Crystal	Space group	System	experimental value	Method	Remark	Result
LaPtGeSi	P2₁/m	-	-	DFT (r2SCAN)	-	mean density of states in a window of roughly ±0.4 eV centred on EF 0.342 states/eV per atom
MgCd₂Hg₂Se₅	I4̄m2	(1 0 0)-oriented surface, 8.6 Å film	-	WC	-	valence band maximum below the vacuum level 5.70 eV
Y₆PSe₃S₂	C2/m	(0 1 0)-oriented surface, 5.9 Å film	-	DFT (r2SCAN)	doubtful	mean density of states in a window of roughly ±0.2 eV centred on EF 0.500 states/eV per atom
Au₃Ag₂In₃	C2/m	-	-	DFT (r2SCAN)	-	a-axis lattice constant 9.312 Å; unit cell dimension b 3.712 Å; unit-cell parameter c 9.396 Å
Ti₂NbPd₉	P4/mmm	-	-	DFT-PBEsol	-	mean density of states in a window of roughly ±0.4 eV centred on EF 1.176 states/eV per atom
Sc₂CoGa	P4/mmm	-	-	DFT (r2SCAN)	-	mean density of states in a window of roughly ±0.4 eV centred on EF 0.442 states/eV per atom; degree of spin polarisation around EF 20.84 %; largest atomic spin magnetic moment 1.471 μB
Bi4Si3O12	I-43d	Ga substituting for Bi, 1 in 8	undoped Bi4Si3O12 (I-43d): optical gap 4.35 eV (single crystal, transmission cut-off wavelength)	DD-PBE0	-	calculated largest spacing between adjacent energy levels near the Fermi level 4.877 eV; calculated energy of the lowest unoccupied state relative to the highest occupied state 4.877 eV
FeRh₄ZnIn₂	P4/mmm	-	-	MACE-MPA-0 (machine-learned potential)	-	bulk modulus 163 GPa
Ca₂RhPt₃Sn₄	P4̄m2	neutral Rh-on-Pt antisite defect (4-fold site), 30-atom cell, from the pure elements	-	hybrid DFT (HSE06)	doubtful: it includes the strain energy of another functional's geometry	formation energy E_f -0.11 eV
MgSc₃Pd₂	P4/mmm	(1 1 0)-oriented surface, 4.7 Å film	-	hybrid DFT (HSE06)	-	calculated band gap Eg 0.00 eV
FeCoNi₃	R3m	-	-	PBEsol+DMFT	-	largest paramagnetic-state d-shell local moment at long times 1.832 μB; max. instantaneous d moment 2.389 μB
Zr₃CuAl₃Si₂	P31m	In-for-Al substitution, 1 in 9	-	hybrid DFT (HSE06)	-	substitutional energy 1.02 eV